Calculated properties

HSE06 predicts that Li2CoN (space group P4/mmm) has a computed least direct gap of 1.94 eV.
optB86b-vdW predicts that MoAsTe2 (space group P-3m1) has a magnetic moment of 0.00 μB/atom.
r²SCAN gives RbZr10O4N8 (space group P21/m) a bulk modulus of 127 GPa.
r²SCAN+rVV10 predicts that CoGeSe (space group P21/c) has a computed band gap of 0.58 eV.
r²SCAN predicts that Cs2NaLuH6 (space group Fm-3m) has a bulk modulus of 19 GPa.
r²SCAN+rVV10 gives ZnIn2Te4 (space group I-4) a density of 5.72 g/cm³, an energy above competing phases of -17 meV/atom and a cohesive energy of 2.90 eV/atom. Experimentally, ZnIn2Te4 (I-4) has a density of 5.83 g/cm³ (defect chalcopyrite).
r²SCAN gives SrO (space group P63/mmc) a shear modulus of 53 GPa and a Young's modulus of 133 GPa. In the lab, SrO (Fm-3m) shows a shear modulus of 58.7 GPa (300 K, Hill average of single-crystal elastic constants). In the lab, SrO (cubic, Fm-3m) shows a Young's modulus of 143 GPa (polycrystal, 293 K).
r²SCAN+rVV10 gives Sc5SiTe5 (space group C2/m) a density of 5.14 g/cm³, an energy above competing phases of 33 meV/atom, a cohesive energy of 4.80 eV/atom and a states at Fermi level of 0.27 per eV per atom.
r²SCAN+rVV10 gives CsIn4Sb5 (space group Pm) a magnetic moment of 0.00 μB/atom.
r²SCAN+rVV10 predicts that the (11-1) surface plane of WRe16OsAs42 (space group Cm) has a surface energy of 1.35 J/m2.
r²SCAN predicts that the (010) surface plane of Mn2Co3Ga (space group Cmmm) has an adsorption energy of H2O by r2SCAN of -0.48 eV, an adsorption energy of NH3 by r2SCAN of -0.78 eV and an adsorption energy of H2O less that of NH3 by r2SCAN of 0.30 eV.
r²SCAN+rVV10 predicts that the (111) surface plane of CeTe2I2 (space group C2/m) has a surface energy of 0.22 J/m2.
r²SCAN+rVV10 gives the (010) surface of CsCaAlTe3 (space group Cmcm) an ionization potential of 2.90 eV.
r²SCAN predicts that Mg2SiO4 (space group Cmc21) has a density of 3.85 g/cm³, an energy above competing phases of 208 meV/atom and a cohesive energy of 5.65 eV/atom. In the lab, Mg2SiO4 (forsterite, Pnma) shows a density of 3.22 g/cm³ (theoretical density).
r²SCAN+U+rVV10 predicts that orthorhombic LaFeO3 has a formation energy of -2.87 eV/atom. In experiments on LaFeO3 (Pnma), the formation enthalpy is -1351 kJ/mol (compiled experimental thermochemistry).
r²SCAN gives ScGaO3 (space group P63cm) a formation energy of -2.97 eV/atom.
r²SCAN gives LiP3H2 (space group Cc) a formation energy of -0.22 eV/atom.
r²SCAN gives Dy2O3 (space group P3m1) a formation energy of -3.83 eV/atom. Measurements on Dy2O3 (cubic, Ia-3) find a formation enthalpy of -1865.2 kJ/mol (298 K).
r²SCAN gives hydrogen in an interstitial position in PrNi4Ru (space group Cmmm) (remark: 4f moments left out) a binding energy of one added H atom of 0.05 eV, a volume that one added H atom takes up of 2.9 Å³ and a change of the cell's net moment with one H atom added of -0.41 μB.
r²SCAN+rVV10 gives NdSiC6 (space group P6/mmm) a bulk modulus of 139 GPa.
r²SCAN gives Hf35TlSn3GeC28Sb10 (space group R3) a magnetic moment of 0.00 μB/atom.
r²SCAN+rVV10 predicts that MgBeI4 (space group I222) has a density of 3.95 g/cm³, an energy above competing phases of 57 meV/atom and a cohesive energy of 2.80 eV/atom.
r²SCAN predicts that LaYC2As (space group P4/mmm) has a magnetic moment of 0.00 μB/atom.
r²SCAN predicts that Hf4Pb2C3 (space group R-3m) has a density of 12.26 g/cm³, an energy above competing phases of 51 meV/atom, a cohesive energy of 6.77 eV/atom and a states at Fermi level of 0.48 per eV per atom.
r²SCAN gives the (111) surface plane of TcFeAl2 (space group Fm-3m) a work function of 4.29 eV.
r²SCAN+U gives AgAuV2Mo2O12 (space group P2/c) a volume of 13.1 Å³/atom.
r²SCAN predicts that the (001) surface plane of Mn3Pd6Bi (space group C2/m) has an adsorption energy of whole H2S in r2SCAN of -0.20 eV.
r²SCAN+rVV10 predicts that Rb2MgBr4 (space group I4/mmm) has a formation energy of -1.88 eV/atom.
r²SCAN predicts that Mo2GaB2 (space group I-4m2) has a density of 8.49 g/cm³, an energy above competing phases of 42 meV/atom, a cohesive energy of 5.66 eV/atom and a states at Fermi level of 0.25 per eV per atom.
r²SCAN+rVV10 predicts that a neutral vacancy on the bismuth sublattice in Bi4MgS7 (space group Cm) (Bi-rich) has a formation energy of 2.79 eV.
r²SCAN gives the (11-21) surface plane of NiPtSi (space group P-62m) (slab: large) an adsorption energy of H by r2SCAN of -0.67 eV, an adsorption energy of S by r2SCAN of -1.66 eV and an adsorption energy of H less that of S by r2SCAN of 0.99 eV.
an estimate of Ce³⁺'s light (r²SCAN+U ΔSCF and a learned potential's force constants) gives NaBa4Lu3H6O6 (space group P21/c) an estimated Stokes shift of Ce³⁺ of 0.46 eV and an estimated width of each of Ce³⁺'s two emission bands at 300 K of 355 meV.